hybrid DFT (HSE06) run on wesselsite (SrCuSi4O10) finished: theoretical minimum direct energy gap = 5.38 eV
hybrid DFT (HSE06) run on Li5RhO4 in #10 finished: theoretical minimum direct energy gap = 3.34 eV, theoretical band gap including spin-orbit coupling = 3.34 eV
hybrid DFT (HSE06) run on Rb4Mn3F10 in #139 finished: theoretical minimum direct energy gap = 5.29 eV
DFT (r2SCAN) run on Fr3Cm(PO4)2 in P-3m1 finished: theoretical minimum direct energy gap = 4.23 eV, theoretical band gap including spin-orbit coupling = 3.73 eV
hybrid DFT (HSE06) run on CoP3 in #204 finished: theoretical minimum direct energy gap = 0.57 eV, theoretical band gap including spin-orbit coupling = 0.16 eV, theoretical Eg^dir (with SOC) = 0.58 eV; vs measured: band gap 0.43 eV (skutterudite, 298 K)
hybrid DFT (HSE06) run on BaGa4Te7 in #31 finished: theoretical minimum direct energy gap = 1.64 eV, theoretical band gap including spin-orbit coupling = 1.40 eV, theoretical Eg^dir (with SOC) = 1.42 eV
hybrid DFT (HSE06) run on Y2MgSe4 in Pnma finished: theoretical minimum direct energy gap = 2.92 eV, theoretical band gap including spin-orbit coupling = 2.80 eV, theoretical Eg^dir (with SOC) = 2.80 eV
hybrid DFT (HSE06) run on half-Heusler HfNiSn finished: theoretical minimum direct energy gap = 1.50 eV, theoretical band gap including spin-orbit coupling = 0.40 eV, theoretical Eg^dir (with SOC) = 1.23 eV; vs measured: band gap 0.22 eV (half-Heusler, approximate, undoped)
hybrid DFT (HSE06) run on ZrW2O8 in #31 finished: theoretical minimum direct energy gap = 5.13 eV, theoretical band gap including spin-orbit coupling = 4.93 eV, theoretical Eg^dir (with SOC) = 5.11 eV; vs measured: ZrW2O8 (P213): band gap 4.0 eV; ZrW2O8 (P213): band gap 4.0 eV (powder)
hybrid DFT (HSE06) run on Ba3RhO5 in #127 finished: theoretical minimum direct energy gap = 1.21 eV
hybrid DFT (HSE06) run on Lu2Cu2O5 in #33 finished: theoretical minimum direct energy gap = 3.66 eV
hybrid DFT (HSE06) run on Li2CeMnS4 in #74 finished: theoretical minimum direct energy gap = 1.27 eV